Calculated properties

In experiments on PtNi3 (Cu3Au type, Pm-3m) at ambient pressure, the saturation moment per atom is 0.415 μB (0 K, ordered state).
Q: What does TPSS give for L12 PtNi3 in Pm-3m (at 6 GPa)?
A: The net magnetization is 0.61 μB per atom.

When unstrained InBO3 (R-3c) is measured, the volume is 10.36 Å³/atom (296 K, diffraction).
Task: estimate the DFT-PBE result for calcite-type InBO₃ in R3̄c (biaxially strained by -1.5% in the (0001) plane).
Answer: average volume per atom 10.9 Å^3/atom

Q: What does DFT-PBE give for alpha-NaOH in Cmcm (6 GPa)?
A: The maximum distance from O to its first-shell neighbors is 0.973 Å and the (V − V0)/V0 is -18.53 %.

Q: What does DFT-PBE give for Ga₃MnY in P4/mmm?
A: The average volume per atom is 18.0 Å^3/atom.